{"compound": "MnBi", "space_group": "P63/mmc", "system": "spins ferromagnetic", "method": "RPBE", "D(E) averaged from about 0.4 eV below to about 0.4 eV above EF [states/eV per atom]": 0.498, "near-EF spin polarization [%]": -5.50, "maximum spin magnetic moment on a single atom [Bohr magnetons]": 3.636, "experimental value": "MnBi (P63/mmc): ordered moment = 3.5 μB (single crystal, for Mn, 300 K, single-crystal neutron diffraction)"}
{"compound": "PdIr2GeSi2", "space_group": "P4mm", "system": "at 4 GPa", "method": "GGA-PBEsol", "D(E) averaged from about 0.4 eV below to about 0.4 eV above EF [states/eV per atom]": 0.485}
{"compound": "Mo2NbTiO10", "space_group": "P4mm", "method": "optB88-vdW", "remark": "doubtful", "D(E) averaged from about 0.4 eV below to about 0.4 eV above EF [states/eV per atom]": 0.191}
{"compound": "MoWNbC3", "space_group": "P-6m2", "system": "P-6m2 ordering, 14% unlike pairs", "method": "GGA-PBE", "D(E) averaged from about 0.4 eV below to about 0.4 eV above EF [states/eV per atom]": 0.395, "configurational energy (P3m1 ordering taken as zero) [meV atom⁻¹]": 2.837}
{"compound": "W3SnS5Se3", "space_group": "P3m1", "system": "-4.5% uniaxial strain along [11-20], other dimensions held", "method": "GFN1-xTB (tight binding)", "remark": "doubtful: it relaxed to a cell whose proportions differ from the given one's by over 8%", "D(E) averaged from about 0.4 eV below to about 0.4 eV above EF [states/eV per atom]": 0.162, "strain energy Es [meV atom⁻¹]": 21.64, "σ (uniaxial, tension positive) [GPa]": -8.801}
{"compound": "ordered SnS0.75Se0.75Te0.5", "space_group": "P3m1", "system": "with the lattice vectors of Mo4S3Se3Te2", "method": "optB88-vdW", "D(E) averaged from about 0.4 eV below to about 0.4 eV above EF [states/eV per atom]": 0.454}
{"compound": "RuPt3Ti4Si8", "space_group": "Pm", "method": "optB88-vdW", "D(E) averaged from about 0.4 eV below to about 0.4 eV above EF [states/eV per atom]": 0.625}
{"compound": "AlMo3C2 MAX phase", "system": "under biaxial strain of +2.4% in the (0001) plane", "method": "r²SCAN", "D(E) averaged from about 0.4 eV below to about 0.4 eV above EF [states/eV per atom]": 0.711, "strain energy Es [meV atom⁻¹]": 16.57, "mean biaxial stress (tension positive) [GPa]": 8.346}